Computed values

Compound  Symmetry  System  Method  Remark  Enthalpy of formation [eV/atom]  lab value
Hf$_{5}$Fe$_{4}$Au  #123  -  optB86b-vdW  doubtful: it includes the strain energy of another functional's geometry  -0.41  -
Ta$_{2}$O$_{5}$ (tantalum pentoxide)  #139  -  MACE-MPA-0 (machine-learned potential)  -  -2.91  Ta2O5 (phase not stated): formation enthalpy -2090 kJ/mol (298 K)
C16H20Te2  P-1  -  rVV10  -  -0.08  -
Hg$_{2}$Al$_{3}$GaTe$_{8}$  #5  -  DFT (PBEsol)  -  -0.33  -
Na3AlF6  I4/mmm  -  rSCAN  doubtful: it includes the strain energy of another functional's geometry  -3.24  Na3AlF6 (cryolite, monoclinic, P21/c): formation enthalpy -3297 kJ/mol, or -3.417 eV/atom (298 K)
CrPt$_{5}$P  #123  -  DFT (PBEsol)  -  -0.34  -
ZrPdCuIn  #216  -  RPA@r²SCAN  -  -0.55  -
BiZnPTe  #166  -  rev-vdW-DF2  -  -0.12  -
Hf3ZrO8  Cm  -  HSE06 hybrid DFT  -  -3.60  -
PtCuGaZn  #216  -  HSE06 hybrid DFT  -  -0.48  -
Cd$_{4}$HgZnSe$_{6}$  #156  -  DFT (PBEsol)  -  -0.51  -
HfSnPt2S8  C2/m  C2/m order with 33% unlike pairs  r2SCAN meta-GGA  -  -0.79  -
Hf$_{3}$ZrSb$_{2}$As$_{2}$  #187  -  r2SCAN meta-GGA  -  -0.98  -
BiGaO$_{2}$S  #99  -  MACE-MPA-0 (machine-learned potential)  -  -1.34  -
SrZnSi$_{2}$O$_{6}$  #148  -  MACE-MPA-0 (machine-learned potential)  -  -2.60  -
Pt$_{3}$Mg  #139  -  DFT-LDA  doubtful: it includes the strain energy of another functional's geometry  -0.46  Pt3Mg (Pm-3m): formation enthalpy -178 kJ/mol (at 298 K, by solution calorimetry)